First-principles data

WMoTiC₃ in P6̄, #174 | DFT-LDA (remark: doubtful: it includes the strain energy of another functional's geometry) | enthalpy of formation -0.16 eV per atom
K₂CdSnS₄ in I4̄2m, #121, 4.5 GPa | hybrid DFT (HSE06) | calculated direct band gap 3.413 eV
VRh in P2/m, #10, biaxial ε_∥ = +1%, (001) plane | hybrid DFT (HSE06) | volume 13.3 Å^3/atom [measured: unstrained VRh (P4/mmm): volume 13.58 Å³/atom (diffraction)]
ordered Sn₀.₃₇₅Ge₀.₂₅Si₀.₃₇₅ in P3m1, #156, 1.5 GPa | DFT (PBEsol) | lowest zone-center optical phonon frequency (negative if imaginary) 30.39 cm⁻¹
HfNi₂Si₂ in I4/mmm, #139 | DFT (PBEsol) | enthalpy of formation -0.83 eV per atom
BaRuRhP₂ in I4̄m2, #119 | MS-PBEl | volume 20.0 Å^3/atom
CsRbOsO₂F₄ in Cm, #8, biaxial ε_∥ = +1.5%, (001) plane | DFT (PBEsol) | lowest zone-center optical phonon frequency (negative if imaginary) 45.18 cm⁻¹
NaGdSe₂ in R3̄m, #166, biaxial ε_∥ = -2.4%, (0001) plane | PET-OMat-S (machine-learned potential) | volume 25.8 Å^3/atom
Ge5Si in P-3m1 | DFT (PBEsol) (remark: without LO-TO splitting) | ω_max(Γ) 384 cm⁻¹
HfTiZnGa in I4̄m2, #119 | DFT (PBEsol) | second-order elastic constant C13 105.1 GPa | second-order elastic constant C33 168.8 GPa | second-order elastic constant C44 99.67 GPa | Poisson's ratio from the Hill-averaged bulk and shear moduli 0.307 | polycrystalline longitudinal elastic wave velocity v_l 4.631 km s⁻¹ | polycrystalline transverse sound velocity 2.443 km s⁻¹
Ti₃TaN in Pm3̄m, #221 | SG4 | volume 14.1 Å^3/atom
LiAgAlGaS₄ in I4̄, #82 | LAK | harmonic average of the effective mass of holes over crystal directions 1.358 m0 | LiAgAl₂S₄–LiAgGa₂S₄ mixing energy (I4̄2m endmembers as reference) 0.460 meV per atom
Co₂PtPdSi₂ in P4mm, #99, ε = +2.25% along [110], all other strain components zero | SCAN | DOS near E_F (about ±0.2 eV) 0.677 states/eV per atom
Ba2PtH4 in I4/mmm | DFT (r2SCAN) | calculated band gap 2.07 eV
ordered RbTa₀.₅Nb₀.₅O₃ in Imm2, #44, at the lattice parameters of K₂TaNbO₆ | DFT (PBEsol) | lowest zone-center optical phonon frequency (negative if imaginary) 17.52 cm⁻¹ | average high-frequency dielectric constant 5.825 | zero-frequency electronic refractive index (directional average) 2.413
ZrRu4Zn2Ge in P4/mmm | optB88-vdW | DOS near E_F (about ±0.2 eV) 0.988 states/eV per atom
CdGeTeO6 in P312 | DFT (r2SCAN) | calculated density 6.301 g/cc | average nearest-neighbor distance 1.950 Å | unit-cell edge length a 5.050 Å | unit-cell parameter c 4.876 Å | mean distance d_avg of the 6 nearest atoms from the Cd site 2.328 Å
BaPdAs₂ in Cmcm, #63 | optB88-vdW | enthalpy of formation -0.81 eV per atom
AlBAsSb in Pmm2 | DFT (r2SCAN) | enthalpy of formation 0.09 eV per atom
Ni₄SeO₃ in I4̄2m, #121 | DFT (r2SCAN) | DOS near E_F (about ±0.4 eV) 0.451 states/eV per atom | Γ-point frequency of the computational cell's topmost phonon branch 620.8 cm⁻¹ | NiO–NiSe mixing energy (P42/mmc endmembers as reference) 216.7 meV per atom
Ba₂CaH₆ in Fm3̄m, #225 | r²SCAN+D3(BJ) | volume 16.7 Å^3/atom
tau-manganese aluminum, ε_[100] = +1%, uniaxial | BEEF-vdW | magnetic moment 1.17 Bohr magnetons per atom
CaFeS₂O₈ in C2/m, #12 | DFT (PBEsol) (remark: without LO-TO splitting) | ω_max(Γ) 1199 cm⁻¹
YNb₂Al₄ in I4/mmm, #139 | mBEEF | DOS near E_F (about ±0.2 eV) 0.459 states/eV per atom
AgAlSeTe in I212121 | PET-MAD-S 1.6 (machine-learned potential) | G_H 16.54 GPa | modulus of elasticity (Hill average) 44.56 GPa | Poisson's ratio from the Hill-averaged bulk and shear moduli 0.347 | polycrystalline longitudinal elastic wave velocity v_l 3.706 km s⁻¹ | polycrystalline transverse sound velocity 1.794 km s⁻¹ | θ_D from elastic constants 198.7 K
MgHfIrAl in F4̄3m, #216 | DFT (r2SCAN) | CBM effective mass 1.25 m0
ordered ZnS₀.₈Te₀.₂ in I4̄m2, #119 | DFT (r2SCAN) | enthalpy of formation -0.87 eV per atom
Pb₂SnS₂Te in P3̄m1, #164, 2 GPa | MACE-MPA-0 (machine-learned potential) | volume 27.9 Å^3/atom
Sn₂PbSi in R3m, #160, at the lattice parameters of Sn₂GeSi | hybrid DFT (HSE06) | DOS near E_F (about ±0.2 eV) 0.133 states/eV per atom
ordered ZnS₀.₂₅Te₀.₇₅ in I4̄2m, #121 | hybrid DFT (HSE06) | volume 26.5 Å^3/atom
ordered Ge₀.₇₅Si₀.₂₅ in R3m, #160, biaxial ε_∥ = -1%, (0001) plane | GW (G₀W₀@HSE06) | calculated direct band gap 1.507 eV
LuRu₂B₂ in I4/mmm, #139 | SevenNet-l3i5 (machine-learned potential) (remark: doubtful: this method may have relaxed the cell to another structure than the given one) | volume 12.6 Å^3/atom